Calculated properties

compound, space group, system, functional, remark, result, experiment
GdTlSe2, R-3m, -, PBEsol+U, -, calculated widest gap near the Fermi level 0.711 eV; calculated gap between filled and empty levels 0.711 eV, -
O4PtSn, "P2/m, #10", -, HSE06 hybrid DFT, -, calculated widest gap near the Fermi level 1.779 eV; calculated gap between filled and empty levels 1.779 eV, -
O3S, "P2_1/c, #14", -, DD-RSH-CAM, -, calculated widest gap near the Fermi level 10.83 eV; calculated gap between filled and empty levels 10.83 eV, -
trigonal GeSb4Te7, -, "Pd_Sb center (site 2 of 2), site fraction 1/16", PBE0, "doubtful: the moment doesn't fit the electron count, so bands are partly filled on this k-mesh", calculated widest gap near the Fermi level 0.299 eV; calculated gap between filled and empty levels 0.000 eV; net spin moment of the cell 1.5 μB; largest spin moment on one atom 0.624 μB, "GeSb4Te7 (amorphous): optical gap = 0.5 eV (film, optical transmission)"
Mn3NaO6, "C2/m, #12", "P_O center (site 1 of 2), site fraction 1/18", DFT-LDA, -, calculated widest gap near the Fermi level 0.691 eV; calculated gap between filled and empty levels 0.000 eV, -
chalcopyrite N2SiZn, -, "Cu_Zn center, site fraction 1/10", HSE06 hybrid DFT, doubtful, calculated widest gap near the Fermi level 2.450 eV, -
Na3Sr3P2Sb, P31m, "S substituting for P, 1 in 6", HSE06 hybrid DFT, -, calculated widest gap near the Fermi level 1.418 eV; calculated gap between filled and empty levels 0.000 eV, -
ordered Cd0.25Zn0.75O, "P-43m, #215", "S_O center, site fraction 1/16", revM06, -, calculated widest gap near the Fermi level 3.463 eV; calculated gap between filled and empty levels 3.463 eV, "Cd0.25Zn0.75O (alloy, P63mc): band gap = 2.46 eV (film, near-band-edge luminescence)"
Ag2AuF6Ga, "C2/m, #12", -, r2SCAN+D3(BJ), -, calculated widest gap near the Fermi level 1.597 eV; calculated gap between filled and empty levels 1.597 eV, -
hexagonal delafossite CuO2Sc, -, "Ta_Sc center, site fraction 1/8", TASK, -, calculated widest gap near the Fermi level 1.480 eV; calculated gap between filled and empty levels 1.480 eV, undoped CuO2Sc (phase not stated): optical gap = 3.3 eV
AsNbO4, "P-1, #2", -, r2SCAN+D3(BJ)-ATM, -, calculated widest gap near the Fermi level 2.969 eV; calculated gap between filled and empty levels 2.969 eV, -
AlBeGaSe4, "I-4, #82", "Pb_Al center, site fraction 1/8", r2SCAN+D3(BJ), "doubtful: the moment doesn't fit the electron count, so bands are partly filled on this k-mesh", calculated widest gap near the Fermi level 0.920 eV; calculated gap between filled and empty levels 0.000 eV, -